Calculated properties

We ran LDA on ZrWSe3Te (space group P3m1, #156) and found that its formation energy is -0.70 eV per atom. When CaAuAgIn (space group F-43m, #216) is calculated with r2SCAN, the formation energy is -0.49 eV per atom. We ran LDA on La2In3AgS8 (space group Imm2, #44) (remark: doubtful: it includes the strain energy of another functional's geometry) and found that its formation energy is -1.06 eV per atom. When YZrIn4 (space group F-43m, #216) is calculated with rSCAN (remark: doubtful: it includes the strain energy of another functional's geometry), the formation energy is -0.30 eV per atom. When Na2BiInSe4 (space group P2/m) is calculated with SevenNet-0 (machine-learned potential), the formation energy is -0.77 eV per atom. We ran PBEsol on LaHfNi (space group P4/nmm) and found that its formation energy is -0.29 eV per atom. We ran PET-OMat-S (machine-learned potential) on HgZn2Te3 (space group C2221, #20) and found that its formation energy is -0.36 eV per atom. When Ag4Si (space group Im-3m) is calculated with LDA, the formation energy is 0.21 eV per atom. We ran HSE06 on Pb2CdSnTe4 (space group R-3m, #166) and found that its formation energy is -0.40 eV per atom. We ran LDA on Sr2PdPtH8 (space group C2/m, #12) (remark: doubtful: it includes the strain energy of another functional's geometry) and found that its formation energy is -0.58 eV per atom. Experimentally, AgTlS (Pnma) has a formation enthalpy of -72.91 kJ/mol (298 K, EMF). We ran MACE-MPA-0 (machine-learned potential) on AgTlS (space group P-6m2, #187) and found that its formation energy is -0.21 eV per atom. We ran r2SCAN on SnTaNbS4O2 (space group Cm, #8) and found that its formation energy is -1.47 eV per atom.